compound	space group	functional	volume [Å³/atom]	experiment
demicheleite-(Br) (BiSBr)	Pnma	revTPSS	28	volume 26.00 Å³/atom (diffraction)
RhGe	Pnma	MS2	15	volume 15.01 Å³/atom (diffraction)
1T-NiTe$_{2}$	P$\bar{3}$m1	optB88-vdW	23	volume 22.94 Å³/atom (diffraction)
NaSc(SeO3)2	No. 62	r2SCAN+D4	14	volume 14.24 Å³/atom (298 K, diffraction)
cubic SrF$_{2}$	Fm$\bar{3}$m	rev-vdW-DF2	16	volume 15.54 Å³/atom (diffraction)
NaH$_{3}$Se$_{2}$O$_{6}$	P2$_{1}$/c	HSEsol	12	-
rock salt NaH	-	optB86b-vdW	14	volume 14.53 Å³/atom (diffraction)
chalcopyrite ZnSnP$_{2}$	I$\bar{4}$2d	PBE+D3	22	-